Simulation summary

crystal, space group, system, functional, result, measured
CsHf15N18, P-62m, -, r2SCAN+rVV10, formation energy -1.87 eV/atom, -
Al₂SbP, P4̄m2, (110) surface, r2SCAN+rVV10, surface energy 1.04 J/m2, -
ErZrNi, Pnma, "(010) surface, no spin", r2SCAN+rVV10, surface energy 1.79 J/m2, -
sodium copper arsenide Na₂CuAs, Cmcm, -, DFT-r2SCAN, formation energy -0.47 eV/atom, -
lithium copper tin oxide LiCu₃Sn₂O₆, C2/m, -, DFT-HSE06, computed band gap 2.03 eV, "LiCu3Sn2O6 (C2/c): band gap 2.2 eV (powder, diffuse reflectance at room temperature)"
PaNi intermetallic, Cmcm, -, DFT-r2SCAN, bulk modulus 120 GPa, -
Na₇O₂(PO₄), Cc, -, DFT-PBEsol, bulk modulus 44 GPa, -
lanthanum indium aluminum selenide La₆InAl₃Se₁₄, P3, -, DFT-r2SCAN, volume 26.8 Å³/atom, -
Ca₅TeS₄, R3̄m, -, DFT-r2SCAN, magnetic moment 0.00 μB/atom, -
As₂O₅, Pnna, -, DFT-HSE06, computed least direct gap 3.95 eV; computed band gap with spin-orbit coupling 3.95 eV; density 3.94 g/cm³; energy above competing phases 19 meV/atom, As2O5 (amorphous): density 4.32 g/cm³ (298 K)
Tl2InSe3, Ibam, -, DFT-HSE06, computed least direct gap 1.10 eV; computed band gap with spin-orbit coupling 0.89 eV, -
NaAlSi2C3, P42/mmc, -, DFT-r2SCAN, binding energy of a hydrogen-like donor 48.1 meV; orbital radius of a hydrogen-like donor 10.8 Å; static permittivity that screens a point charge 13.6, -
Bi3Sb2Te2, C2/m, -, r2SCAN+rVV10, density 7.68 g/cm³; energy above competing phases 100 meV/atom; cohesive energy 2.64 eV/atom; states at Fermi level 0.25 per eV per atom, -
strontium copper rhodium sulfide SrCuRhS₃, P3̄1m, -, DFT-r2SCAN, volume 19.6 Å³/atom, -
copper zinc molybdenum oxide Cu₂ZnMo₂O₈, P2₁/c, -, DFT-r2SCAN, formation energy -1.62 eV/atom, -
bismuth magnesium oxide Bi₂Mg₃O₆, C2/m, -, DD-RSH-CAM with spin-orbit coupling, computed excess of the least direct gap over the band gap by DD-RSH-CAM 0.25 eV, -